DFT results

tetragonal FeTe in P4/nmm was studied in rSCAN (remark: doubtful: it includes the strain energy of another functional's geometry), where its total energy with respect to the P63/mmc structure equals -166.0 meV atom⁻¹.

CaSrNb₂O₆ in P4/mmm, tetragonal was studied in MACE-MPA-0 (machine-learned potential) (remark: without LO-TO splitting), where its highest-frequency Γ mode without LO–TO splitting equals 619 cm^-1.

Within LDA, MgHg₇O₈ in P3m1, trigonal (remark: doubtful: it includes the strain energy of another functional's geometry) is found to have a formation energy per atom of -0.66 eV/atom.

RuNi in P4/mmm, tetragonal was studied in MACE-MPA-0 (machine-learned potential), where its formation energy per atom equals 0.18 eV/atom.

A two-dimensional crystal of TiMo₃S₆Se₂ (+3% biaxial strain in its plane) was studied in PBEsol (remark: doubtful), where its ionization potential equals 5.94 eV.

Cd₂SSe in P4/mmm, tetragonal was studied in LDA, where its cell volume per atom equals 20.7 Å^3/atom.

BaMnPBi in I4̄m2, tetragonal (on the lattice of BaMnPSb) was studied in TPSS, where its net magnetization equals 0.00 μB per atom.

K₄NiPdAs₄ in C2/m, monoclinic was studied in PET-OMat-S (machine-learned potential), where its cell volume per atom equals 28.3 Å^3/atom.

Within PBEsol, a two-dimensional crystal of Hf₄VSnS₁₂ is found to have a net magnetization of 0.06 μB per atom.

NiAs-type TiTe was studied in PBE, where its formation energy per atom equals -0.62 eV/atom.

SrPdO₂ in P4/mmm, tetragonal (+2% biaxial strain in the (100) plane, other dimensions held) was studied in PBEsol, where its N(E) within ~0.2 eV of E_F equals 0.557 states/eV per atom, its average v_F equals 2.491 10⁵ m/s, its strain energy equals 8.420 meV atom⁻¹ and its mean biaxial stress (tension positive) equals 4.681 GPa.

A two-dimensional crystal of GeSb₂Te₄ (+2% biaxial strain in its plane) was studied in WC (remark: doubtful), where its CBM depth below vacuum equals 4.69 eV.

zincblende AlP (+2% biaxial strain in the (111) plane) was studied in GW (G₀W₀@PBE), where its theoretical band gap E_g equals 2.19 eV. Experimentally, unstrained AlP (zincblende, F-43m) has a band gap of 2.45 eV (298 K, indirect).

Al₄P₃As in P4̄m2, tetragonal (+1.5% biaxial strain in the (001) plane) was studied in HSE06@PBE, where its theoretical band gap E_g equals 2.10 eV.

NiCr2O4 in Fd-3m (+4.5% biaxial strain in the (001) plane, other dimensions held) was studied in optB88-vdW, where its N(E) within ~0.4 eV of E_F equals 0.525 states/eV per atom, its electron spin polarization in an energy window around E_F equals 99.92 % and its maximum local spin moment equals 2.710 μ_B. In the lab, unstrained NiCr2O4 (Fddd) shows an ordered moment of 1.83 μB (for Ni, 2 K, neutron powder diffraction).

RuPt in P4/mmm, tetragonal (+1.6% biaxial strain in the (001) plane) was studied in LDA, where its N(E) within ~0.2 eV of E_F equals 1.326 states/eV per atom, its average v_F equals 4.851 10⁵ m/s and its mean biaxial stress (tension positive) equals 7.017 GPa.

Ti₂Ni in Fd3̄m, cubic (at 1.5 GPa) was studied in PBE (remark: doubtful: the average over energy may be far from the value at the Fermi level itself, and can even change the other way), where its N(E) within ~0.4 eV of E_F equals 1.453 states/eV per atom.

Hg₂Zn₂S₃Se in P3m1, trigonal was studied in PBEsol, where its C44 equals 18.83 GPa, its Voigt-Reuss-Hill Poisson ratio ν_VRH equals 0.349, its v_L (polycrystal) equals 3.762 km/s, its v_t (polycrystal) equals 1.810 km/s and its elastic Debye temperature θ_D equals 213.0 K.

Within PBE, Fe2O3 in R-3c (+2% uniaxial strain along [11-20]) is found to have an average Poisson strain of -0.830 %.

K₄PtNiH₄ in P4/mmm, tetragonal (-2% uniaxial strain along [110]) was studied in PBE, where its strain energy equals 0.937 meV atom⁻¹ and its axial stress under uniaxial loading (tensile positive) equals -0.745 GPa.

Within optB88-vdW, Cd5Se4Te in Imm2 is found to have a lowest optical phonon frequency at Γ (imaginary shown as negative) of 17.24 cm^-1.

Ba2ZrSnO6 in P4/mmm (+2% uniaxial strain along [110], other dimensions held) was studied in PBEsol, where its strain energy equals 4.780 meV atom⁻¹ and its axial stress under uniaxial loading (tensile positive) equals 5.448 GPa.

Within RPBE, FeCoPtNi in Pmmm, orthorhombic (-1.5% uniaxial strain along [010]) is found to have a net magnetization of 1.40 μB per atom. In experiments on unstrained Fe0.25Co0.25Ni0.25Pt0.25 (alloy, Fm-3m), the saturation moment per atom is 1.456 μB (50 K, isothermal magnetization curve).

Li₃TaTe₄ in Pm3̄m, cubic was studied in PBEsol, where its theoretical band gap E_g equals 0.00 eV.

Within PBE, Hf₅C₂N₃ in C2/m, monoclinic is found to have a unit-cell edge length a of 10.75 Å, a lattice parameter b of 3.242 Å, a length of lattice vector c of 7.939 Å, a theoretical density of 13.23 g cm⁻³, a mean NN distance of 2.277 Å and a cell angle beta (conventional cell) of 119.6 degrees.

Within r2SCAN, zincblende SiC is found to have a theoretical minimum vertical band gap of 5.061 eV. When SiC (F-43m) is measured, the smallest direct gap is 6.0 eV (3C, 298 K).

MgGeNAs in P3m1 was studied in MACE-MPA-0 (machine-learned potential), where its lowest optical phonon frequency at Γ (imaginary shown as negative) equals 144.3 cm^-1.

zincblende GaP in F4̄3m, cubic (-2% biaxial strain in the (001) plane) was studied in PBEsol+D3(BJ), where its lowest optical phonon frequency at Γ (imaginary shown as negative) equals 384.2 cm^-1.

fcc Ni was studied in r2SCAN, where its cell volume per atom equals 10.5 Å^3/atom. In the lab, it shows a volume of 10.94 Å³/atom (293 K, diffraction).

Within SevenNet-0 (machine-learned potential), Hf₂ZrTiN₄ in R3m, rhombohedral is found to have an isotropic shear modulus μ (Hill approximation) of 102.1 GPa, a Young's modulus (Voigt–Reuss–Hill average) of 272.1 GPa, a C11 of 409.8 GPa, a C12 of 203.2 GPa, a C13 of 220.2 GPa and a C33 of 344.5 GPa.

Within PET-OMat-S (machine-learned potential), AgLi in Pm3̄m, cubic (on the lattice of AgMg) is found to have an incompressibility of 21 GPa.

γ-Si₃N₄ was studied in HSE06@PBE, where its theoretical band gap E_g equals 4.74 eV. As measured, it has a band gap of 4.8 eV (c (cubic)).